DFT results

Calculations on InGa3Al2As6 (space group #8) with HSE06 yield a calculated lowest direct band-gap energy E_dir of 1.338 eV.
With HSE12s, we obtain for ordered In0.5Ga0.5P0.25As0.75 (space group #156) (under an applied pressure of 2 GPa) a calculated lowest direct band-gap energy E_dir of 0.729 eV.
Calculations on RbNaMgO2 (space group #15) with r2SCAN+D3(BJ) yield a calculated lowest direct band-gap energy E_dir of 3.446 eV.
With HSE06, we obtain for β-TeO3 ((0001)-plane biaxial strain: -1%) a calculated lowest direct band-gap energy E_dir of 3.067 eV, an E_strained − E_unstrained of 1.374 meV/atom and a half-trace of the in-plane stress tensor (compression negative) of -1.565 GPa.
Calculations on ordered Mg0.8Zn0.2O (space group #139) ((001)-plane biaxial strain: -1.2%) with r2SCAN yield a calculated lowest direct band-gap energy E_dir of 4.582 eV.
Calculations on SrLi2SiSSe3 (space group #8) with HSE06 yield a calculated lowest direct band-gap energy E_dir of 3.012 eV and a directional harmonic mean hole mass ⟨1/m_h*⟩⁻¹ of 0.653 m0.
Calculations on ordered In0.25Ga0.75N (space group #38) ((001)-plane biaxial strain: +1%) with MVS yield a calculated lowest direct band-gap energy E_dir of 1.512 eV. As measured, In0.25Ga0.75N (alloy, wurtzite, P63mc) has a band gap of 2.71 eV (film, spectroscopic ellipsometry).
Calculations on Mg5ZnO6 (space group #123) ((001)-plane biaxial strain: +1%) with mBJ yield a calculated lowest direct band-gap energy E_dir of 5.790 eV.
Calculations on ordered AlAs0.4Sb0.6 (space group #160) with HSE06 yield a calculated lowest direct band-gap energy E_dir of 1.105 eV and a directional harmonic mean hole mass ⟨1/m_h*⟩⁻¹ of 0.231 m0.
With HSE06, we obtain for MgPbSn2Te4 (space group #10) a calculated lowest direct band-gap energy E_dir of 0.640 eV.
With HSE06, we obtain for Zn3Se2Te (space group #44) a calculated lowest direct band-gap energy E_dir of 1.984 eV.
With PBEsol, we obtain for AgAlSe2 (space group #115) a calculated lowest direct band-gap energy E_dir of 0.649 eV. In the lab, AgAlSe2 (chalcopyrite, I-42d) shows a band gap of 2.55 eV.
With HSE06, we obtain for ThCdNAs (space group #166) (+0.75% [11-20] uniaxial strain) a calculated lowest direct band-gap energy E_dir of 1.223 eV, an E_strained − E_unstrained of 0.467 meV/atom and a uniaxial normal stress (compression negative) of 0.948 GPa.
With DD-RSH-CAM, we obtain for VCoSi (space group #216) a calculated lowest direct band-gap energy E_dir of 1.606 eV.
With DD-PBE0, we obtain for RbPN2 (space group #227) a calculated lowest direct band-gap energy E_dir of 4.983 eV.
With LDA, we obtain for WO3 (space group Pbcn) (+0.5% uniaxial strain along [100]) a calculated lowest direct band-gap energy E_dir of 1.467 eV. Experimentally, unstrained WO3 (P21/c) has a smallest direct gap of 3.5 eV (direct optical gap, photoelectrochemical).
With PBEsol+D3(BJ), we obtain for Au2ZnSiS4 (space group I-4) a calculated lowest direct band-gap energy E_dir of 0.724 eV.
Calculations on B2NP (space group #115) (under an applied pressure of 6 GPa) with MS2 yield a calculated lowest direct band-gap energy E_dir of 0.836 eV.
With DD-r2SCANH, we obtain for Rb2AgRhF6 (space group #225) (remark: doubtful: the step to a band edge, which was taken from another method's bands, may not hold here) a calculated lowest direct band-gap energy E_dir of 5.699 eV.
With DD-RSH-CAM, we obtain for AlB4N5 (space group #82) (under an applied pressure of 6 GPa) a calculated lowest direct band-gap energy E_dir of 6.955 eV.
With PBEsol, we obtain for Lu2BiSbO6 (space group #146) ((0001)-plane biaxial strain: -1%) a calculated lowest direct band-gap energy E_dir of 3.023 eV.
With HSEsol, we obtain for Ag3AuS2 (space group R-3m) a calculated lowest direct band-gap energy E_dir of 2.639 eV.
With HSE06, we obtain for Sr3CdS4 (space group Pm-3m) a calculated lowest direct band-gap energy E_dir of 0.842 eV.
With r2SCANh, we obtain for ZrPt3S3Se5 (space group #6) a calculated lowest direct band-gap energy E_dir of 1.120 eV.
Calculations on SiBr3 (space group #148) (under an applied pressure of 2 GPa) with evGW@r2SCAN yield a calculated lowest direct band-gap energy E_dir of 7.246 eV.
Calculations on Mg2Ge4Te2SSe3 (space group Cm) with HSEsol yield a calculated lowest direct band-gap energy E_dir of 0.604 eV.
With B1WC, we obtain for Rb2NaRhF6 (space group #225) a calculated lowest direct band-gap energy E_dir of 4.117 eV.
Calculations on K5AuBr4 (space group #12) (constrained to the K5AuCl4 lattice) with DD-PBE0 yield a calculated lowest direct band-gap energy E_dir of 5.333 eV.
With MS-B86bl, we obtain for wurtzite GaP a calculated lowest direct band-gap energy E_dir of 1.646 eV. Experimentally, GaP (P63mc) has a band gap of 2.19 eV (nanostructure, film, 10 K, photoluminescence excitation).
Calculations on Ca2Al2Se5 (space group #164) with LDA yield a calculated lowest direct band-gap energy E_dir of 0.708 eV.
Calculations on Al2CO (space group P-4m2) (-1% biaxial strain in the (001) plane) with HSE06 yield a calculated lowest direct band-gap energy E_dir of 2.211 eV.
With LC-ωPBE, we obtain for Sb2GeO5 (space group Cmc21) a calculated lowest direct band-gap energy E_dir of 8.738 eV.